First-principles data

DFT-PBE run on Sn3PbS2Se2, 2D form, in-plane εxx = εyy = -1.5% finished: calculated Eg^dir = 1.122 eV
DFT-PBE run on tin germanide (SnGe7) in P-43m (remark: without LO-TO splitting) finished: ω_max(Γ) = 257 cm⁻¹; vs experiment: Ge0.875Sn0.125 (alloy, diamond cubic, biaxially strained, Fd-3m): highest zone-centre phonon = 295 cm⁻¹ (film, 125 K, Raman spectroscopy)
PET-MAD-S 1.6 (machine-learned potential) run on tantalum molybdenum telluride (TaMoTe4), 2D form finished: average in-plane Young's modulus Y2D = 60.29 N/m
DFT (LDA) run on WS2 in P63/mmc, +2.4% biaxial strain in the (0001) plane (remark: without LO-TO splitting) finished: ω_max(Γ) = 433 cm⁻¹; vs experiment: unstrained WS2 (P63/mmc): highest zone-centre phonon = 438.3 cm⁻¹ (powder, 300 K, infrared reflectance)
GFN1-xTB (tight binding) run on Pb3CdSeTe3 in Pmmm, -1.2% uniaxial strain along [010] (remark: without LO-TO splitting) finished: ω_max(Γ) = 165 cm⁻¹
DFT-PBEsol run on magnesium zinc sulfide (MgZn3S4) in Pm, Pm-type order, 33% pairs of dissimilar atoms finished: energy relative to the Pmn21 ordering = 2.951 meV/atom
DFT-PBEsol run on SnCdO2, sheet (remark: doubtful) finished: electron affinity (EA) = 3.49 eV
DFT-PBE run on gadolinium aluminum boride (Gd3AlB) in Pm-3m finished: total magnetic moment per atom = 4.34 μB per atom
PBE+D3(BJ) run on H4ScNF4 in I4/mcm, external pressure of 2 GPa finished: calculated energy band gap = 6.13 eV
Stillinger-Weber (force field) run on zinc sulfide (ZnS) in P63mc, (11-20) plane strained biaxially by +1.6% finished: strain-induced change in total energy = 2.960 meV/atom, direction-averaged in-plane stress σip (positive for tension) = 1.510 GPa
DFT-PBE run on chromium molybdenum nitride (Cr2MoN3) in P-62m, P-62m-type order, 42% pairs of dissimilar atoms (remark: doubtful) finished: total magnetic moment per atom = 0.18 μB per atom
SevenNet-0 (machine-learned potential) run on scandium indium nitride (Sc3InN4) in C2/m, (001) plane strained biaxially by +1% finished: strain-induced change in total energy = 2.354 meV/atom, direction-averaged in-plane stress σip (positive for tension) = 3.159 GPa
rigid-ion Morse (force field) run on barium calcium titanium oxide (BaCaTi2O6) in P4/mmm, (110) plane strained biaxially by -1.2% finished: average volume per atom = 11.9 Å^3/atom
LAK run on pyrite-type PtBi2 finished: average volume per atom = 27.9 Å^3/atom; vs experiment: volume = 25.08 Å³/atom (diffraction)
hybrid DFT (HSE06) run on GaAl2BSb4 in Pmm2 finished: calculated energy band gap = 0.78 eV
DFT-PBE run on hafnium zirconium nickel silicide (HfZrNiSi2) in I-4m2 (remark: doubtful: it includes the strain energy of another functional's geometry) finished: heat of formation = -0.41 eV/atom
DFT-PBEsol run on Hf2TiVO8 in Cm, +2.4% biaxial strain in the (001) plane finished: average volume per atom = 13.5 Å^3/atom
rev-vdW-DF2 run on zirconium titanium molybdenum sulfide (Zr2TiMoS8) in P2/m, [100] axis strained uniaxially by -2% finished: longest Mo bond length in the first coordination shell = 2.463 Å, average strain perpendicular to the loading direction = 0.366 %
DFT-PBEsol run on tungsten molybdenum oxide (W2MoO9) in P-3m1, [0001] axis strained uniaxially by +0.8% finished: cell parameter a = 5.362 Å, lattice constant c = 6.637 Å, theoretical density = 6.106 g/cm^3, mean distance to the closest neighbouring atom = 1.900 Å, shortest W–neighbor distance in the first coordination shell = 1.905 Å, longest W bond length in the first coordination shell = 1.906 Å
DFT-PBE run on cadmium zinc selenide (CdZn4Se5) in I-4m2, [110] axis strained uniaxially by +1.6% finished: average volume per atom = 24.9 Å^3/atom
DFT-PBEsol run on indium cadmium manganese chloride (In2CdMnCl6) in R3 finished: directional harmonic mean hole mass ⟨1/mh*⟩⁻¹ = 1.455 mₑ, maximum local spin moment = 4.386 Bohr magnetons
PBE0@PBE run on AuBr in P42/ncm, -0.8% biaxial strain in the (001) plane finished: calculated energy band gap = 3.11 eV
DFT-PBEsol run on GeSi3 in R3m, (0001) plane strained biaxially by -2.4% finished: cell parameter a = 3.795 Å, lattice constant c = 19.25 Å, theoretical density = 3.255 g/cm^3, mean distance to the closest neighbouring atom = 2.342 Å, shortest Si–neighbor distance in the first coordination shell = 2.333 Å, longest Si bond length in the first coordination shell = 2.402 Å
revPBE run on magnesium ruthenium oxide (Mg2RuO4) in Cmce finished: calculated energy band gap = 0.00 eV
DFT-PBEsol run on InGaAl2SbAs3 in Pm, external pressure of 2 GPa finished: longest Al bond length in the first coordination shell = 2.574 Å, relative change in volume ΔV/V0 = -2.998 %
DFT-PBE run on tetragonal LaC2 in I4/mmm finished: average volume per atom = 17.1 Å^3/atom; vs experiment: volume = 16.95 Å³/atom (diffraction)
DFT-PBEsol run on mercury zinc sulfide (HgZn3S4) in P-4m2, (001) plane strained biaxially by +2.4% finished: cell parameter a = 3.949 Å, lattice constant c = 10.74 Å, theoretical density = 5.206 g/cm^3, mean distance to the closest neighbouring atom = 2.365 Å, shortest S–neighbor distance in the first coordination shell = 2.338 Å, longest S bond length in the first coordination shell = 2.529 Å
AM05 run on Ta5SiC6 in P31m finished: mean density of states in a window of roughly ±0.4 eV centred on EF = 0.351 states/eV per atom
rigid-ion Morse (force field) run on 2H-CuAlO2, (0001) plane strained biaxially by +1% finished: strain-induced change in total energy = 2.317 meV/atom, direction-averaged in-plane stress σip (positive for tension) = 3.702 GPa
DFT-PBEsol run on intermetallic TiMoRe2 in Fm-3m, (110) plane strained biaxially by -2% finished: calculated energy band gap = 0.00 eV
r2SCAN+rVV10 run on GeBi3InTe7 in P3m1 finished: calculated Eg^dir = 0.905 eV
DFT-PBEsol run on cadmium zinc tungsten oxide (CdZnW2O8) in P2 finished: average volume per atom = 11.7 Å^3/atom